Formula; Symmetry; Case; Functional; Remark; Result; observed
yttrium nickel silicide YNi₂Si₂; #139; biaxial ε_∥ = +2%, (110) plane; HSE; -; volume 15 Å^3/atom; unstrained YNi2Si2 (I4/mmm): volume 14.97 Å³/atom (diffraction)
W₂S₃Se; #6; -; GFN1-xTB (tight binding); doubtful: it relaxed to a cell whose proportions differ from the given one's by over 8%; volume 17 Å^3/atom; -
tin(IV) selenide (SnSe₂); #122; -1.5% [110] uniaxial strain; vdW-DF2; "doubtful: it relaxed to a cell whose proportions differ from the given one's by over 8%; without LO-TO splitting"; top zone-centre optical mode 205 cm⁻¹; -
scandium titanium oxide Sc₂TiO; #194; constrained to the Sc₂ZrO lattice; HSE; -; mean density of states in a window of roughly ±0.2 eV centred on E_F 0.676 states/eV per atom; -
Hf₂ZrPb₃ intermetallic; #65; -; HISS; -; mean density of states in a window of roughly ±0.2 eV centred on E_F 0.281 states/eV per atom; -
3R-LaCuO₂; -; +1% [112̄0] uniaxial strain; WC; without LO-TO splitting; top zone-centre optical mode 642 cm⁻¹; unstrained LaCuO2 (3-layer polytype, R-3m): highest zone-centre phonon 652 cm⁻¹ (powder, Raman)
Zn₄SSe₃; #8; -; MACE-MPA-0 (machine-learned potential); -; minimum optical phonon frequency ω_min at the Γ point (imaginary modes negative) 58.18 cm⁻¹; -
HfGe; Pnma; -; r²SCAN; -; ΔE_f -0.7 eV atom⁻¹; -
Na2GeMoN4; I-4; +0.8% uniaxial strain along [001]; GGA-PBEsol; without LO-TO splitting; top zone-centre optical mode 958 cm⁻¹; -
MgPtPdSi; Pmmm; -; HSE; doubtful: it includes the strain energy of another functional's geometry; ΔE_f -0.7 eV atom⁻¹; -
wurtzite ZnSe; P63mc; -; LDA; -; theoretical band gap 1.3 eV; band gap 2.83 eV (wurtzite, 300 K, direct)
Fe₈Co₂AlSn intermetallic; #139; -; PBEsol+DMFT; -; "largest long-lived d-shell local moment in the paramagnetic state 2.358 μ_B; maximum equal-time d-shell moment 2.654 μ_B"; -
MoVTe4; P-6m2; -; r2SCAN+rVV10; -; magnetic moment per atom 0.2 μ_B/atom; -
TiGeO₄; #119; biaxial ε_∥ = -1%, (001) plane; r²SCAN; without LO-TO splitting; top zone-centre optical mode 792 cm⁻¹; -
BaSrZn₂SiGa; #156; -; r²SCAN; -; electrical resistivity at 300 K 66 μΩ-cm; -
lead zinc selenide Pb₂ZnSe₃; #9; -; MVS; -; theoretical minimum direct band gap 1.840 eV; -
ruthenium platinum phosphide RuPtP; #216; -; PBEsol+DMFT; -; theoretical band gap 0.0 eV; -
In₄Al₂AsPSb₄; #5; at 3 gigapascals; SevenNet-l3i5 (machine-learned potential); -; minimum optical phonon frequency ω_min at the Γ point (imaginary modes negative) 32.11 cm⁻¹; -
hafnium nitride Hf₄N; #221; -0.75% [001] uniaxial strain; PET-OMat-S (machine-learned potential); -; "strain-induced change in total energy 0.495 meV/atom; uniaxial stress (+ tensile, − compressive) -1.192 GPa"; -
tungsten titanium molybdenum telluride WTiMo₂Te₈; #25; -; mBEEF; doubtful: it includes the strain energy of another functional's geometry; ΔE_f -0.3 eV atom⁻¹; -
Ca₂InSbO₆; #12; -; r²SCAN; -; volume 13 Å^3/atom; -
MgTi₂Ir₃ intermetallic; #123; -; r²SCAN; -; ΔE_f -0.9 eV atom⁻¹; -
tungsten vanadium carbide W₃VC₄; #25; -; r²SCAN; -; electrical resistivity at 300 K 27 μΩ-cm; -
LaNi₂PN; #63; -; GGA-PBEsol; -; mean density of states in a window of roughly ±0.2 eV centred on E_F 0.666 states/eV per atom; -
Ca₂InIO₆; #146; -; r²SCAN; -; ΔE_f -1.7 eV atom⁻¹; -
cesium hexafluoroaurate (CsAuF₆); #166; biaxial ε_∥ = -1%, (0001) plane; GGA-PBEsol; -; theoretical band gap 2.4 eV; -
BiSbTe; #12; at 1 gigapascals; rMGGAC; -; theoretical band gap 0.0 eV; -
Pd₉Al₂Sn intermetallic; #164; -; GGA-PBEsol; -; "shear sound speed (polycrystalline) 2.364 km s⁻¹; Debye temperature from elastic wave velocities 322.8 K"; -
InGaZnO4; R3m; -; r²SCAN; -; "minimum optical phonon frequency ω_min at the Γ point (imaginary modes negative) 90.07 cm⁻¹; ⟨ε_∞⟩ 4.080; mean long-wavelength refractive index 2.020"; InGaZnO4 (phase not stated): electronic permittivity 3.6
BaO; F-43m; -; LDA; -; theoretical band gap 2.2 eV; BaO (phase not stated): band gap 3.98 eV (2 K, direct, at X)
Hg3ZnSeTe3; Pm; -; MACE-MPA-0 (machine-learned potential); -; "G_H 14.90 GPa; Young's modulus (Voigt–Reuss–Hill average) 39.44 GPa; ν (Hill average) 0.324; longitudinal sound velocity v_l (polycrystalline) 2.865 km s⁻¹; shear sound speed (polycrystalline) 1.462 km s⁻¹; Debye temperature from elastic wave velocities 151.1 K"; -
Heusler HfPd2Al; Fm-3m; -; LDA (VWN); -; mean density of states in a window of roughly ±0.4 eV centred on E_F 0.552 states/eV per atom; -